Simulation summary

SiSn [P-6m2], -1.6% biaxial strain in the (0001) plane by GW (G₀W₀@PBE) => computed minimum direct energy gap 0.765 eV
ScYN2 [P3m1] by DFT-HSE06 => computed minimum direct energy gap 2.863 eV
Cd2MgS3 [I-4m2] by PBEsol+D3 => computed minimum direct energy gap 1.879 eV
rock-salt CaS [Fm-3m], (001) biaxial strain, ε = -1.5% by GW (G₀W₀@PBE) => computed minimum direct energy gap 4.853 eV; vs measured: unstrained CaS (Fm-3m): smallest direct gap = 5.34 eV
BN [P-6m2], -4.5% (0001) biaxial strain, out-of-plane dimension fixed by HSE03 => computed minimum direct energy gap 5.965 eV; vs measured: BN (hexagonal (layered), P63/mmc): smallest direct gap = 6.42 eV (film, 300 K, photocurrent excitation spectroscopy)
HfSnO4 [Cmmm] by HSE06@PBE => computed minimum direct energy gap 4.169 eV
zinc-blende CdS [F-43m], +1% biaxial strain in the (111) plane by PBE0 => computed minimum direct energy gap 2.778 eV; vs measured: unstrained CdS (sphalerite, F-43m): band gap = 2.42 eV (298 K)
AlBAs2 [P-4m2] by HSE06@PBE => computed minimum direct energy gap 1.362 eV
rhombohedral TiBaO3 [R3m], under 2.5 GPa by GLLB-SC => computed minimum direct energy gap 4.312 eV; vs measured: TiBaO3 (tetragonal, P4mm) at ambient pressure: smallest direct gap = 3.05 eV (single crystal, 298 K, from k^2 extrapolation, optical absorption edge)
CsCl-type CsI by DFT-PBEsol => computed minimum direct energy gap 3.901 eV; vs measured: band gap = 6.2 eV
wurtzite BeO [P6_3mc] by GW (G₀W₀@PBEsol) => computed minimum direct energy gap 10.39 eV; vs measured: band gap = 10.6 eV
vacancy-ordered double perovskite SnCs2Cl6 [Fm-3m], +1% (001) biaxial strain, out-of-plane dimension fixed by AM05 => computed minimum direct energy gap 2.499 eV; vs measured: unstrained SnCs2Cl6 (vacancy-ordered double perovskite, Fm-3m): band gap = 3.9 eV
Mg2SiO4 [Fd-3m], at 7.5 GPa by HSE06@PBE => computed minimum direct energy gap 7.385 eV; vs measured: Mg2SiO4 (forsterite, Pnma) at ambient pressure: band gap = 7.8 eV
PtRb2Se2 [Immm], cell parameters taken from Rb2PtS2 by mBJ => computed minimum direct energy gap 2.263 eV
zinc-blende CdSe [F-43m], at 3 GPa by DFT-HSE06 => computed minimum direct energy gap 1.358 eV; vs measured: CdSe (zincblende, F-43m) at ambient pressure: band gap = 1.67 eV
ordered Ge0.5Sn0.5C [P-4m2] by HSE06@PBE => computed minimum direct energy gap 2.318 eV
ordered ZnS0.5Te0.5 [P-4m2], (001) biaxial strain, ε = +3.6% by HSE06@PBE => computed minimum direct energy gap 1.893 eV
AlB2N3 [I-4m2] by GW (G₀W₀@PBE) => computed minimum direct energy gap 5.109 eV
Zn2SSe [P3m1], +1.6% biaxial strain in the (0001) plane by HSE06@PBE => computed minimum direct energy gap 2.613 eV
fluorite CdF2 [Fm-3m], (001) biaxial strain, ε = +0.75% by GW (G₀W₀@PBE) => computed minimum direct energy gap 6.152 eV; vs measured: unstrained CdF2 (Fm-3m): smallest direct gap = 8.4 eV
K2Te [Fm-3m], (001) biaxial strain, ε = -1% by DFT-PBEsol => computed minimum direct energy gap 2.262 eV
c-BP, under uniaxial strain of +2% in the [111] direction, other dimensions fixed by GW (G₀W₀@PBE) => computed minimum direct energy gap 4.000 eV; vs measured: BP (F-43m): smallest direct gap = 4.25 eV (film, photo- and electroreflectance)
wurtzite GaN [P63mc], at 4 GPa by DFT-PBEsol => computed minimum direct energy gap 2.035 eV; vs measured: GaN (P63mc) at ambient pressure: band gap = 3.39 eV (bulk)
Bi2YO4Cl [P4/mmm] by revTPSS => computed minimum direct energy gap 1.592 eV
SrCd2As2 [P-3m1] by DFT-PBEsol => computed minimum direct energy gap 0.187 eV
ZnMg2O3 [I4/mmm] by HSE06@PBE => computed minimum direct energy gap 5.081 eV
B3 AlP, under 6 GPa by GW (G₀W₀@PBE) => computed minimum direct energy gap 4.525 eV; vs measured: AlP (F-43m) at ambient pressure: smallest direct gap = 3.56 eV (300 K)
ZnSiN2 [R3m], (11-20) biaxial strain, ε = +4.5% by HSE06@PBE => computed minimum direct energy gap 1.617 eV
YRbS2 [R-3m] by DFT (LDA) => computed minimum direct energy gap 2.679 eV
B6P [R-3m], -1.2% biaxial strain in the (0001) plane by HSE06@PBE => computed minimum direct energy gap 3.538 eV
AlNaSi [F-43m] by DFT-r2SCAN => computed minimum direct energy gap 1.701 eV
zinc-blende ZnS, uniaxial [110] strain of +1% by HSE06@PBE => computed minimum direct energy gap 3.366 eV; vs measured: unstrained ZnS (zincblende, F-43m): band gap = 3.68 eV (300 K)